First-principles data

Task: estimate the PBE+D3(BJ) result for Ga3Al2B3N8 [Pmm2].
Answer: mean atomic volume 12.3 Å3/atom

Q: What does GGA-PBEsol give for Li4Fe3CoSe8 [R-3m]?
A: The mean atomic volume is 16.4 Å3/atom.

Task: estimate the PET-OMAD-S+D3(BJ) (machine-learned potential) result for Al6ScInN8 [R-3m].
Answer: mean atomic volume 9.0 Å3/atom

Q: What does GGA-PBEsol give for BiCrO3 [R32]?
A: The mean atomic volume is 12.6 Å3/atom.
As measured, BiCrO3 (C2/c) has a volume of 11.77 Å³/atom (50 K, diffraction).

Q: What does GGA-PBE give for cubic CsO4Cl [F-43m]?
A: The mean atomic volume is 22.0 Å3/atom.
As measured, it has a volume of 21.01 Å³/atom (diffraction).

Task: estimate the PET-OMat-S (machine-learned potential) result for platinum dialuminide (PtAl2) [I4/mmm].
Answer: mean atomic volume 15.3 Å3/atom
Experiment gives PtAl2 (Fm-3m) a volume of 17.20 Å³/atom (diffraction).

Q: What does r2SCAN+D3(BJ) give for beryllium chloride (BeCl2) [P-3m1]?
A: The mean atomic volume is 17.2 Å3/atom.
In the lab, BeCl2 (Ibam) shows a volume of 22.58 Å³/atom (diffraction).

Task: estimate the GGA-PBE result for In3GaBN5 [R3m].
Answer: mean atomic volume 13.2 Å3/atom